At the rigid-ion Morse (force field) level, alpha-LiAlO2 (R-3m) (under uniaxial strain of +0.8% in the [1-100] direction) shows a minimum optical phonon frequency ω_min at the Γ point (imaginary modes negative) of 289.1 cm⁻¹. At the GGA-PBE level, a sheet of Sb2SeTe2 (+2.4% biaxial strain in its plane) shows a ⟨dNN⟩ of 3.032 Å, a thickness between the outermost atoms of 6.926 Å, a shortest bond length from Se to its first coordination sphere of 3.061 Å and a longest Se bond length in the first coordination shell of 3.061 Å. According to GGA-PBE, VC (Fm-3m) (in the unit cell of TaC) has a total magnetic moment per atom of 0.0 μB/atom. According to GGA-PBEsol, Ni3Sb (P63/mmc) (+1.5% biaxial strain in the (0001) plane) has an ε⊥ (normal to the (0001) plane) of -1.424 %. At the LDA level, Br2Cl3F3 (Cm) (under uniaxial strain of -1.2% in the [010] direction) (remark: doubtful: it relaxed to a cell whose proportions differ from the given one's by over 8%) shows a directional harmonic mean hole mass ⟨1/mh*⟩⁻¹ of 2.433 m₀, an elastic strain energy of 0.262 meV per atom and a uniaxial tensile stress (negative in compression) of -0.341 GPa. At the GGA-PBEsol level, GeSiO4 (I-4) ((110) in-plane biaxial strain of +2.4%) shows a volume per atom of 16 Å^3/atom. At the GGA-PBE level, Pb3Ge3Si4 (Imm2) shows a volume per atom of 27 Å^3/atom. According to LDA, PtPdSi2 (Pmn2_1) (under uniaxial strain of -4.5% in the [100] direction) has a density of states within about 0.2 eV of the Fermi energy of 0.284 states/eV per atom. At the LDA level, 4H-C shows a bulk modulus of 464 GPa. In experiments on C (diamond, Fd-3m), the bulk modulus is 442 GPa (ultrasonic measurement). At the GGA-PBE level, Y3TlZnP4 (P-43m) ((001) in-plane biaxial strain of +0.8%) (remark: without LO-TO splitting) shows a highest optical phonon frequency at Γ of 296 cm⁻¹. According to MACE-MPA-0+D3(BJ) (machine-learned potential), Ga4PAs2Sb (P3m1) has a bulk modulus of 70 GPa. At the GGA-PBE level, a 2D sheet of In2SeS (remark: doubtful) shows a VBM depth below vacuum of 6.2 eV. According to r²SCAN, AuInSn3 (Cc) (-0.5% biaxial strain in the (100) plane) has a density of states within about 0.2 eV of the Fermi energy of 0.391 states/eV per atom. At the GGA-PBEsol level, Fe3Co4PtNi4 (Pmm2) shows a cell parameter a of 3.525 Å, a unit-cell edge length b of 3.537 Å, a lattice parameter c of 10.69 Å, a D_calc of 10.38 g/cm³ and a ⟨dNN⟩ of 2.472 Å. According to PET-OMat-S (machine-learned potential), W7Cr (C2/m) has a volume per atom of 16 Å^3/atom. According to GGA-PBEsol, NaNbO3 (R3m) (under uniaxial strain of +0.8% in the [0001] direction) has a ⟨ε⊥⟩ of -0.217 %.